1. orthorhombic Mo2Nb [Fmmm]: SevenNet-0 (machine-learned potential) atomic volume 16.7 Å³ per atom
2. orthorhombic GeS2 [Fdd2]: DFT-PBEsol atomic volume 27.5 Å³ per atom [measured: volume = 24.82 Å³/atom (diffraction)]
3. hexagonal Co4WTi [P-6m2]: MACE-MPA-0 (machine-learned potential) atomic volume 12.3 Å³ per atom
4. HfZrCrN3 [I4mm]: PET-OMat-S (machine-learned potential) atomic volume 11.1 Å³ per atom